compound & space group & method & result & lab value \\
\hline
calcium dicarbide (CaC$_{2}$) & Cmcm & DFT-r2SCAN & cell volume per atom 12.8 Å³ per atom & CaC2 (P-1): volume 16.32 Å³/atom (diffraction) \\
Mg$_{3}$Be$_{4}$Ti$_{2}$N$_{6}$ & I4/mmm & DFT-r2SCAN & ΔH$_{f}$ -1.05 eV per atom & - \\
Mn$_{2}$VWO$_{6}$ & P1 & r²SCAN+U & cell volume per atom 11.0 Å³ per atom & - \\
Na$_{5}$Hg$_{2}$ & C2/c & DFT-PBE & cell volume per atom 30.9 Å³ per atom & - \\